{"compound": "tetragonal Ag14InSn", "space_group": "P4/mmm", "system": "neutral antisite indium on the silver sublattice (site 2 of 5), 32-site supercell", "method": "HSEsol", "average DOS within approximately ±0.4 eV of the Fermi level [states/eV per atom]": 0.260}
{"compound": "monoclinic BaMn2Bi2", "space_group": "P21/m", "experiment": "BaMn2Bi2 (ThCr2Si2-type tetragonal, I4/mmm): Debye temperature = 165 K (single crystal, calorimetric, relaxation calorimetry)", "method": "SevenNet-l3i5 (machine-learned potential)", "remark": "not the ground state; doubtful: it relaxed to a cell whose proportions differ from the given one's by over 8%", "isotropic shear modulus μ (Hill approximation) [GPa]": 9.82, "Hill Young's modulus EH [GPa]": 26.01, "Poisson's ratio (Voigt–Reuss–Hill average)": 0.325, "longitudinal sound speed in the polycrystalline material [km/s]": 2.244, "polycrystalline transverse sound velocity [km/s]": 1.144, "ΘD (elastic) [K]": 123.6}